Calculated properties

| crystal | symmetry | system | method | remark | result | measured |
|---|---|---|---|---|---|---|
| SnSTe | P3m1, trigonal | Cl$_{S}$ defect (site 1 of 2), substituted fraction x = 1/8 | PBE+D3(BJ) | - | DOS within ~0.4 eV of E$_F$ 0.483 states/eV per atom | - |
| Pd$_6$Bi$_3$SbSe$_4$ | Cm, monoclinic | - | DFT (PBE) | - | volume per atom 22.4 Å³ per atom | - |
| Al4P3As | Cm | (010) surface, 9.8 Å film | DFT (PBE) | - | E$_{vac}$ − E$_{CBM}$ 4.67 eV | - |
| YSn3 | Pm-3m | (111) surface, 10.6 Å film | r2SCAN+rVV10 | doubtful: it includes the strain energy of another functional's geometry | surface energy σ 0.57 J/m^2 | - |
| InGa$_3$AlAs$_5$ | Cm, monoclinic | neutral Ga$_{i}$ defect, 30-site supercell | r2SCAN meta-GGA | doubtful | total magnetization of the cell 0.332 μ_B; maximum atom-resolved spin moment 0.021 μ_B | - |
| TaVO$_5$(010) surface | P2$_1$/m, monoclinic | 9.3 Å slab | HSEsol | - | ionization potential 7.45 eV | - |
| TiVGe$_2$Si$_2$(100) surface | C2, monoclinic | 4.2 Å slab | DFT (PBEsol) | - | DOS within ~0.2 eV of E$_F$ 0.594 states/eV per atom | - |
| indium arsenide(001) surface | Pa$\bar{3}$, cubic | 11.1 Å slab | WC | - | ionization potential 4.71 eV | InAs (F-43m): ionisation energy 5.42 eV |
| Hf4CN3 | Pm-3m | - | r2SCAN meta-GGA | - | DOS within ~0.4 eV of E$_F$ 0.272 states/eV per atom | - |
| ordered Ge$_{0.5}$Si$_{0.5}$O$_2$(110) surface | C222$_1$, orthorhombic | 15.0 Å slab | revTPSS | doubtful: it includes the strain energy of another functional's geometry | surface energy σ 0.93 J/m^2 | - |
| β-tin(100) surface | I4$_1$/amd, tetragonal | 5.9 Å slab | DFT-LDA | - | vacuum work function 4.25 eV | work function 4.4 eV ((100) face) |
| LuScSiGeO7 | P1 | - | r2SCAN meta-GGA | doubtful: it includes the strain energy of another functional's geometry | ΔE$_f$ -3.12 eV per atom | - |
| ordered Sn$_{0.5}$Si$_{2.5}$N$_4$ | Pm, monoclinic | O$_{N}$ defect (site 4 of 8), doped with 12.5% oxygen | r2SCAN meta-GGA | - | unit-cell edge length a 7.663 Å; b 2.955 Å; cell parameter along the c axis 8.250 Å; ⟨d⟩ from the doped site to its 2 NNs 1.684 Å; ΔV$_{atom}$/V$_{atom}$ 0.736 % | - |
| LuInO$_3$(100) surface | C2/m, monoclinic | 11.7 Å slab | PBE+D4 | - | ionization potential 6.17 eV | - |
| InGaPAs(11$\bar{2}$0) surface | P3m1, trigonal | 8.1 Å slab | DFT (PBEsol) | - | ionization potential 5.23 eV | - |
| titanium dioxide | - | (001) slab, film thickness ~9 Å | HSE06 hybrid DFT | - | calculated smallest valence-to-conduction band gap at the same k-point 4.352 eV | - |
| HfS2 | - | neutral S vacancy in a sheet, 36-atom cell, S-rich | DFT (PBE) | - | E$_f$ 3.33 eV | - |
| Cs$_2$Na$_2$PBr | P4mm, tetragonal | Pb$_{Na}$ defect, doped with 25% lead | HSE06 hybrid DFT | - | calculated electronic gap between occupied and empty levels 0.692 eV; total magnetization of the cell 1 μ_B; maximum atom-resolved spin moment 0.126 μ_B | - |
| HfPtSSe$_3$ | Cm, monoclinic | nanosheet, 1-layer-thick film | HSEsol | doubtful | ionization potential 5.96 eV | - |
| alpha-ZrSi | Pnma | (100) surface, 6.9 Å film | r2SCAN meta-GGA | - | vacuum work function 2.60 eV | - |
| Si$_4$C$_3$Ge | Pm, monoclinic | B$_{C}$ defect (site 3 of 3), doped with 16.7% boron | DFT (PBE) | - | DOS within ~0.4 eV of E$_F$ 0.077 states/eV per atom | - |
| IrPtCo$_2$Ni$_4$Si$_8$ | Cm, monoclinic | - | rSCAN | doubtful: it includes the strain energy of another functional's geometry | enthalpy of mixing ΔH$_{mix}$ from the Pm end members IrCoNi$_2$Si$_4$ and PtCoNi$_2$Si$_4$ -0.306 meV per atom | - |
| Sr$_2$PbTiO$_6$ | I4/m, tetragonal | - | RPBE | doubtful: it includes the strain energy of another functional's geometry | ΔE$_f$ -2.17 eV per atom | - |
| fluorite-type cobalt disilicide | - | - | DFT (PBE) | - | volume per atom 12.8 Å³ per atom | volume 12.87 Å³/atom (diffraction) |
| CdTiCl$_6$ | - | Hf$_{Ti}$ defect in a sheet, substituted fraction x = 1/4 | DFT (PBEsol) | - | ΔE$_{sub}$ -1.60 eV | - |
| In$_6$Se$_5$S | Cm, monoclinic | - | MACE-MPA-0+D3(BJ) (machine-learned potential) | - | ΔE$_f$ -0.52 eV per atom | - |
| Sc$_4$YN$_5$(100) surface | C2/m, monoclinic | 9.4 Å slab | DFT (PBE) | - | ionization potential 3.77 eV | - |
| LiAl$_3$ | - | (111) slab, approx. thickness 12 Å, In instead of the outermost Al | revPBE | - | calculated bandgap energy 0.00 eV | - |
| SnSi$_2$C$_3$ | Cmc2$_1$, orthorhombic | - | DFT (PBEsol) | - | avg. distance from Sn to its 4 NNs 2.173 Å | - |
| ordered Al$_{0.5}$Ga$_{0.5}$P(11$\bar{2}$0) surface | P3m1, trigonal | 3.9 Å slab | PET-OMAD-S (machine-learned potential) | - | surface energy σ 0.77 J/m^2 | - |
| Ga$_6$Te$_3$Se$_2$S | - | nanosheet | HSE06@PBE | doubtful | E$_{vac}$ − E$_{CBM}$ 3.81 eV | - |
| AuAgIn | F$\bar{4}$3m, cubic | Sn$_{In}$ defect, substituted fraction x = 1/8 | DFT (PBEsol) | - | ΔE$_{sub}$ -0.06 eV | - |